formula; symmetry; functional; result; lab value
rhombohedral ordered Mg₀.₈Zn₀.₂Se; R3m; Boltzmann equation in r2SCAN+rVV10; "off-diagonal share of the lattice thermal conductivity at room temperature from r2SCAN Boltzmann transport 0.98 %; anisotropy factor κ_lat(max)/κ_lat(min) at room temperature from the BTE with the r2SCAN meta-GGA 1.39; r2SCAN BTE phonon thermal conductivity κ_ph in the direction of poorest heat conduction at room temperature 10.80 W/mK; ⟨Γ/ω⟩ (phonon BTE, r2SCAN, 300 K) 0.75 %; isotropically averaged lattice contribution to the thermal conductivity at room temperature (vdW-corrected r2SCAN) 13.6 W/mK"; -
rhombohedral GaCdSbTe; R3m; Boltzmann equation in r2SCAN; "off-diagonal share of the lattice thermal conductivity at room temperature from r2SCAN Boltzmann transport 0.52 %; anisotropy factor κ_lat(max)/κ_lat(min) at room temperature from the BTE with the r2SCAN meta-GGA 1.28; r2SCAN BTE phonon thermal conductivity κ_ph in the direction of poorest heat conduction at room temperature 6.16 W/mK; ⟨Γ/ω⟩ (phonon BTE, r2SCAN, 300 K) 1.11 %; average lattice thermal conductivity at room temperature (r2SCAN) 7.32 W/mK"; -
BaSF; C2/m; Boltzmann equation in r2SCAN; "off-diagonal share of the lattice thermal conductivity at room temperature from r2SCAN Boltzmann transport 3.98 %; r2SCAN anisotropy ratio (max/min) of the lattice thermal conductivity κ_L at room temperature 1.49; minimum over directions of the r2SCAN lattice thermal conductivity (LTC) at room temperature 2.13 W/mK; r2SCAN average phonon linewidth-to-frequency ratio at room temperature 2.5 %; BTE-calculated mean phonon thermal conductivity κ_ph at room temperature using the r²SCAN functional 2.81 W/mK"; -
monoclinic Zr₂RaO₅; C2/m; Boltzmann equation in r2SCAN; "off-diagonal share of the lattice thermal conductivity at room temperature from r2SCAN Boltzmann transport 25.46 %; anisotropy factor κ_lat(max)/κ_lat(min) at room temperature from the BTE with the r2SCAN meta-GGA 2.01; r2SCAN BTE phonon thermal conductivity κ_ph in the direction of poorest heat conduction at room temperature 1.52 W/mK; ⟨Γ/ω⟩ (phonon BTE, r2SCAN, 300 K) 3.32 %; average lattice thermal conductivity at room temperature (r2SCAN) 2.16 W/mK"; -
rhombohedral ordered CdTe₀.₈S₀.₂; R3m; Boltzmann equation in r2SCAN+rVV10; "off-diagonal share of the lattice thermal conductivity at room temperature from r2SCAN Boltzmann transport 4.00 %; anisotropy factor κ_lat(max)/κ_lat(min) at room temperature from the BTE with the r2SCAN meta-GGA 1.13; r2SCAN BTE phonon thermal conductivity κ_ph in the direction of poorest heat conduction at room temperature 2.80 W/mK; ⟨Γ/ω⟩ (phonon BTE, r2SCAN, 300 K) 3.00 %; isotropically averaged lattice contribution to the thermal conductivity at room temperature (vdW-corrected r2SCAN) 3 W/mK"; -
α-GeSe; Pnma; Boltzmann equation in r2SCAN+D4; "off-diagonal share of the lattice thermal conductivity at room temperature from r2SCAN Boltzmann transport 2.00 %; BTE-calculated mean phonon thermal conductivity κ_ph at room temperature using the r²SCAN functional 4.88 W/mK; ⟨Γ/ω⟩ (phonon BTE, r2SCAN, 300 K) 0.90 %; r2SCAN BTE phonon thermal conductivity κ_ph in the direction of poorest heat conduction at room temperature 1.46 W/mK; anisotropy factor κ_lat(max)/κ_lat(min) at room temperature from the BTE with the r2SCAN meta-GGA 6.44"; thermal conductivity = 1.8 W/(m K) (polycrystal, 300 K)
orthorhombic Ga₂Ba₂O₅; Pbca; Boltzmann equation in r2SCAN; "off-diagonal share of the lattice thermal conductivity at room temperature from r2SCAN Boltzmann transport 26.45 %; anisotropy factor κ_lat(max)/κ_lat(min) at room temperature from the BTE with the r2SCAN meta-GGA 1.61; minimum over directions of the r2SCAN lattice thermal conductivity (LTC) at room temperature 1.27 W/mK; ⟨Γ/ω⟩ (phonon BTE, r2SCAN, 300 K) 2.69 %; BTE-calculated mean phonon thermal conductivity κ_ph at room temperature using the r²SCAN functional 1.67 W/mK"; -
monoclinic GaK₃Te₃; P2₁/c; Boltzmann equation in r2SCAN; "off-diagonal share of the lattice thermal conductivity at room temperature from r2SCAN Boltzmann transport 24.95 %; anisotropy factor κ_lat(max)/κ_lat(min) at room temperature from the BTE with the r2SCAN meta-GGA 1.22; r2SCAN BTE phonon thermal conductivity κ_ph in the direction of poorest heat conduction at room temperature 0.39 W/mK; ⟨Γ/ω⟩ (phonon BTE, r2SCAN, 300 K) 4.50 %; BTE-calculated mean phonon thermal conductivity κ_ph at room temperature using the r²SCAN functional 0.42 W/mK; r2SCAN orientationally averaged lattice thermal conductivity κ_lat for 20 nm grains at room temperature 0.271 W/mK"; -